Calculated properties

* Pb₂NiO₃F (space group P4/nmm, tetragonal): DFT (LDA) theoretical E_g 0.00 eV
* Ag2FeSnS4 (space group Fmm2), +1% biaxial strain in the (001) plane: DFT-PBEsol unit-cell edge length a 7.837 Å, lattice parameter b 7.837 Å, c lattice constant 11.43 Å, crystal density 4.905 g/cm^3, ⟨d_NN⟩ 2.341 Å, distance from iron to the closest atom in its first coordination shell 2.254 Å [measured: unstrained Ag2FeSnS4 (hocartite, tetragonal, I-42m): density 4.77 g/cm³]
* K₃TaSe₃Te (space group Cmc2₁, orthorhombic): DFT (LDA) directionally averaged hole effective mass (harmonic mean) 0.963 m₀
* Ti₅Pd (space group P4/mmm, tetragonal), +0.8% uniaxial strain along [001]: EAM (force field) strain-induced change in total energy 0.149 meV atom⁻¹, uniaxial stress σ (positive in tension) 0.345 GPa
* Si₃H₁₀Cl₂N₂O₄ (space group P-1, triclinic): DFT (LDA) (remark: doubtful) directionally averaged hole effective mass (harmonic mean) 4.164 m₀
* C₃H₅NS₂ (space group P-1, triclinic), at 3 GPa: DFT-r2SCAN directionally averaged hole effective mass (harmonic mean) 1.040 m₀
* D019 Ti₃Sn, +1% biaxial strain in the (0001) plane: PET-OMAD-S (machine-learned potential) atomic volume 17.6 Å3/atom
* Y₅N (space group R-3m, rhombohedral), -0.75% uniaxial strain along [1-100]: DFT-PBEsol atomic volume 25.5 Å3/atom
* La4RhCu3 (space group Pmm2): DFT-PBEsol density of states within about 0.2 eV of the Fermi energy 0.955 states/eV per atom, Hill-averaged shear modulus G_H 13.61 GPa, Young's modulus (Voigt–Reuss–Hill average) 37.84 GPa, polycrystalline Poisson's ratio ν (Hill average) 0.390, aggregate compressional wave velocity V_P 3.178 km/s, transverse acoustic velocity v_T in polycrystalline form 1.349 km/s
* Au₂CuIn₂ (space group C2/m, monoclinic): DFT-r2SCAN (remark: doubtful: it relaxed to a cell whose proportions differ from the given one's by over 8%) formation energy per atom -0.01 eV per atom
* Ir3Fe (space group Cmcm), +2% biaxial strain in the (001) plane, other dimensions held: DFT-r2SCAN magnetic moment per atom 0.00 μB per atom
* NbGe₂O₆ (space group P-31m, trigonal): DFT-PBEsol atomic volume 10.2 Å3/atom
* ordered TaW₀.₈Mo₀.₂ (space group P4/mmm, tetragonal), +3% uniaxial strain along [110], other dimensions held: EAM (force field) strain-induced change in total energy 16.93 meV atom⁻¹, uniaxial stress σ (positive in tension) 10.49 GPa
* C₁₄H₂₀CuF₁₂N₂O₂ (space group P2/c, monoclinic): HSE03 theoretical E_g 3.45 eV
* r-BN (space group R3m, rhombohedral), at 3 GPa: r2SCAN+rVV10 atomic volume 8.3 Å3/atom [measured: BN (F-43m) at ambient pressure: volume 5.91 Å³/atom (diffraction)]
* LaTaP₂ (space group R-3m, rhombohedral): PET-MAD-S 1.6 (machine-learned potential) second-order elastic constant C44 94.12 GPa, polycrystalline Poisson's ratio ν (Hill average) 0.254, aggregate compressional wave velocity V_P 5.178 km/s, transverse acoustic velocity v_T in polycrystalline form 2.974 km/s, Debye temperature Θ_D from the average sound velocity 359.2 K